First-principles data

| Compound | Space group | System | Method | Remark | Result | experimental value |
|---|---|---|---|---|---|---|
| Ag2Rh5 | I4/mmm | - | PBEsol | - | formation energy per atom 0.09 eV/atom | - |
| CdSiO3 | R-3 | - | evGW0@r²SCAN | - | theoretical smallest direct gap 4.825 eV | CdSiO3 (P21/c): band gap 5.1 eV (powder, 10 K, synchrotron UV-VUV luminescence excitation edge) |
| PbCd2SeTe2 | Cm | - | PBEsol | - | formation energy per atom -0.33 eV/atom | - |
| InAl4As3Sb2 | Imm2 | - | HSE06 | - | theoretical smallest direct gap 1.545 eV | - |
| LiScSnPbO6 | R3 | - | r²SCAN | - | theoretical energy band gap 2.10 eV | - |
| In3Ga2As2P3 | R3m | - | r²SCAN | - | theoretical energy band gap 0.39 eV | - |
| PbSi5 | C2/m | +2.4% biaxial strain parallel to (001), zero out-of-plane strain | PBEsol | without LO-TO splitting | highest optical phonon frequency at Γ 469 cm-1 | - |
| Nb2Pd | Fmmm | - | r²SCAN | - | lowest zone-center optical phonon frequency (negative if imaginary) 84.35 cm-1 | - |
| BeCd4S5 | I-4m2 | - | r²SCAN+rVV10 | - | hole effective mass (harmonic mean over directions) 0.397 mₑ | - |
| La2Ge2S | R-3m | - | HSE06 | - | bulk elastic modulus 71 GPa | - |
| SiBiSe3 | P-31m | - | PET-OMAD-S+D3(BJ) (machine-learned potential) | - | Hill shear modulus 16.41 GPa; Young's modulus E in the Hill approximation 42.36 GPa; second-order elastic constant C11 68.93 GPa; second-order elastic constant C12 26.20 GPa; second-order elastic constant C13 18.11 GPa; second-order elastic constant C33 48.02 GPa | - |
| SrCoSi6 | P4/mmm | keeping the SrCoAl6 lattice | PBEsol+SOC | doubtful: a control may not isolate what it is meant to, or may not be quite as described | N(E) within ~0.2 eV of EF 0.331 states/eV per atom | - |
| InAl3P2Sb2 | Cmm2 | - | AM05 | - | formation energy per atom -0.20 eV/atom | - |
| Sc4AlGaN2 | P-6m2 | keeping the Sc4InGaN2 lattice | PBEsol | - | intrinsic resistivity at 300 K 39.1 μΩ cm | - |
| ScAt3 | Cmcm | - | HSE06+D3(BJ) | without LO-TO splitting | highest optical phonon frequency at Γ 233 cm-1 | - |
| Na2InYIBr5 | P1 | - | PET-MAD-S 1.6 (machine-learned potential) | - | lowest zone-center optical phonon frequency (negative if imaginary) 34.99 cm-1 | - |
| Sr3AsBi | Pmmn | - | PBEsol | - | lowest zone-center optical phonon frequency (negative if imaginary) 10.37 cm-1 | - |
| Al2Ga2SbAs3 | Pmm2 | - | MGGAC | - | average electron effective mass 0.18 mₑ | - |
| ZrSn3Te8 | P2/m | - | rVV10 | - | average volume per atom 33.3 A^3/atom | - |
| HfW3Se7Te | P3m1 | - | r²SCAN+D3(BJ) | without LO-TO splitting | highest optical phonon frequency at Γ 296 cm-1 | - |
| SnGeSiO6 | P312 | -3% equibiaxial strain in (0001) | HSE06 | - | lowest zone-center optical phonon frequency (negative if imaginary) 230.2 cm-1 | - |
| chalcopyrite MgGeP2 | - | - | r²SCAN+D3(BJ) | - | one-third of the trace of the high-frequency dielectric tensor 8.338; n∞ (orientational average) 2.888 | - |
| RbI | P63/mmc | - | HSEsol | - | theoretical energy band gap 4.72 eV | RbI (rocksalt, Fm-3m): band gap 6.1 eV |
| Mg2HfZr7Zn2 | I4mm | - | rVV10 | - | N(E) within ~0.4 eV of EF 0.947 states/eV per atom | - |
| Zn3Sn2SiP6 | C2 | - | PBEsol | - | theoretical smallest direct gap 0.695 eV | - |
| Mg2CdTi3Ru3Ir3 | Imm2 | - | PBEsol | - | N(E) within ~0.4 eV of EF 0.737 states/eV per atom; Hill shear modulus 85.27 GPa; Young's modulus E in the Hill approximation 224.7 GPa; maximum zone-centre phonon frequency ω_max of the modelled cell 349.2 cm-1; MgTiRuIr–CdTiRuIr mixing energy (F-43m endmembers as reference) -2.828 meV atom⁻¹; isotropic Poisson ratio (VRH) 0.318 | - |
| YInGe2O7 | C2 | +2% biaxial strain in the (001) plane | PBEsol | - | static dielectric constant κ 11.2 | - |
| CaLuZn4 | F-43m | - | TPSS | - | N(E) within ~0.2 eV of EF 0.425 states/eV per atom | - |
| VFeRhPt | Pmmm | uniaxial [001] strain of +1%, laterally clamped | optB88-vdW | doubtful | N(E) within ~0.2 eV of EF 0.569 states/eV per atom; ⟨vF⟩ 3.562 10⁵ m/s; spin polarisation near the Fermi level -70.59 %; largest local spin magnetic moment μ_spin 2.717 μ_B | - |
| Ca4SbAs | P4/mmm | - | HSE12 | - | N(E) within ~0.2 eV of EF 0.331 states/eV per atom; Hill shear modulus 24.21 GPa; Young's modulus E in the Hill approximation 60.25 GPa; second-order elastic constant C11 69.90 GPa; second-order elastic constant C12 34.51 GPa; second-order elastic constant C13 13.53 GPa | - |
| GaAl3AsSb3 | R3m | - | r²SCAN | without LO-TO splitting | highest optical phonon frequency at Γ 357 cm-1 | - |
| CuRhAl2 | P4/mmm | - | PET-OMat-S (machine-learned potential) | - | average volume per atom 13.4 A^3/atom | - |